DFT results

Q: What does PBEsol give for La<sub>2</sub>Pd<sub>7</sub>PtAl<sub>6</sub> (Pm)?
A: The formation energy is -0.9 eV/atom.

Q: What does PBEsol give for Ge substituting for N in CsNO2 (P3121) (16.7% Ge)?
A: The total magnetization of the cell is 1 μ_B and the largest single-site spin moment (m<sub>max</sub>) is 0.197 μ_B.

Q: What does rSCAN give for SrPbSn<sub>2</sub>O<sub>6</sub> (I-42m) (remark: doubtful: the cell and its end members may not have kept one structure)?
A: The formation energy referenced to the I4/mcm phases of SrSnO<sub>3</sub> and PbSnO<sub>3</sub> is -1.862 meV/atom.

Task: estimate the HSE06 result for the (0 0 1) tantalum surface (Im-3m) (11.5 Å thin film).
Answer: work function 3.8 eV
When it is measured, the work function is 4.15 eV (single crystal, (001) face).

Q: What does HSE06 give for BaCoSi<sub>2</sub> (Pmmn)?
A: The calculated bandgap energy is 0.0 eV.

Task: estimate the PBEsol+DMFT result for a Ge-for-C substitution in chromium gallium carbide MAX phase (1-in-8 replacement).
Answer: largest paramagnetic-state d-shell local moment at long times 1.043 μ_B and largest unscreened (instantaneous) d-shell local moment 2.253 μ_B

Q: What does HISS give for a film, in (001) orientation, of AuCuIn (thickness ≈ 14 Å, indices referred to the ordered cell, Pd substituted for the outermost In) (remark: doubtful)?
A: The average DOS within approximately ±0.2 eV of the Fermi level is 0.285 states/eV per atom.

Q: What does r²SCAN give for a neutral B-on-Zn antisite in ZnB2CrO6 (R-3) (40-atom cell)?
A: The mean outward relaxation of the nearest neighbours around the defect is -0.123 Å and the max. displacement of host atoms is 0.411 Å.

Task: estimate the HSE06 result for the (110) surface of Fr2Pd3Te4 (Fmmm) (6.0 Å film) (remark: doubtful: it includes the strain energy of another functional's geometry).
Answer: specific surface energy 0.5 J/m^2

Q: What does PBEsol give for the (1 1 0) CrMn<sub>2</sub>Ga surface (P4/mmm) (4.0 Å thin film) (remark: doubtful)?
A: The specific surface energy is 2.0 J/m^2.

Q: What does HSE06 give for the (1 0 0) BaMgGa<sub>3</sub> surface (I-4m2) (6.8 Å thin film)?
A: The average DOS within approximately ±0.2 eV of the Fermi level is 0.598 states/eV per atom.

Q: What does r2SCAN+rVV10 give for the (1 0 0) cesium tetrachloroaluminate surface (Pnma) (5.8 Å thin film)?
A: The electron affinity χ is 1.5 eV.

Q: What does r2SCAN+rVV10 give for gersdorffite-Pca21 (nickel arsenic sulfide)?
A: The V/N is 15 Å3/atom.
When NiAsS (P213) is measured, the volume is 15.28 Å³/atom (diffraction).

Task: estimate the Stillinger-Weber (force field) result for the (0 1 0) Hg<sub>3</sub>S<sub>2</sub>Se surface (Cc) (12.7 Å thin film).
Answer: specific surface energy 0.6 J/m^2

Task: estimate the WC result for ScAlAs<sub>2</sub>S<sub>8</sub> (P-4).
Answer: calculated bandgap energy 1.3 eV

Task: estimate the HSE06 result for the (100) surface of Na2CdSnS4 (I-4) (9.7 Å film).
Answer: electron affinity χ 3.3 eV

Task: estimate the r²SCAN result for Co<sub>5</sub>Al<sub>5</sub>Ga (Imm2).
Answer: density 6.226 g cm⁻³, average nearest-neighbor distance 2.423 Å, lattice parameter a 3.998 Å, cell length b 11.98 Å, c lattice constant 5.563 Å and mean interatomic distance between gallium and its 12 nearest neighbouring atoms 2.629 Å

Task: estimate the r²SCAN result for the (100) surface of Sc2Co2Si (C2/c) (12.7 Å film).
Answer: average nearest-neighbor distance 2.395 Å, slab thickness between the outermost nuclei 11.10 Å and minimum nearest-neighbour distance 2.236 Å

Task: estimate the PBEsol result for Ru substituting for Ge (site 5 of 6) in GeS2 (Pc) (1 in 12).
Answer: calculated width of the largest electronic gap close to E<sub>F</sub> 0.954 eV and calculated HOMO-LUMO energy gap ΔE<sub>HL</sub> 0.954 eV
In the lab, undoped GeS2 (amorphous) shows an optical gap of 3.2 eV (298 K, approximate).

Task: estimate the TM result for a Ti-for-Sc substitution in MgScCrS<sub>4</sub> (Imma) (1-in-4 replacement).
Answer: total magnetization of the cell 13 μ_B and largest single-site spin moment (m<sub>max</sub>) 2.935 μ_B

Task: estimate the HISS+SOC result for the (0 0 1) PbVO<sub>3</sub>Cl surface (Pnma) (7.1 Å thin film).
Answer: calculated E<sub>g</sub> (direct) 4.023 eV
As measured, bulk PbVO3Cl (Pnma) has a band gap of 2.25 eV (powder, diffuse reflectance).

Task: estimate the AM05 result for a Pb-for-Y substitution in yttrium hexaboride (Pm-3m) (1-in-8 replacement).
Answer: average DOS within approximately ±0.4 eV of the Fermi level 0.125 states/eV per atom

Task: estimate the HSE12s result for the (1 1 0) TaNi<sub>4</sub>Al<sub>5</sub> surface (P4/mmm) (4.0 Å thin film) (remark: doubtful).
Answer: average DOS within approximately ±0.2 eV of the Fermi level 0.416 states/eV per atom

Q: What does r²SCAN give for the (1 1 0) Mg<sub>5</sub>Pd<sub>4</sub>Sn surface (P4/mmm) (4.4 Å thin film)?
A: The work function is 4.0 eV.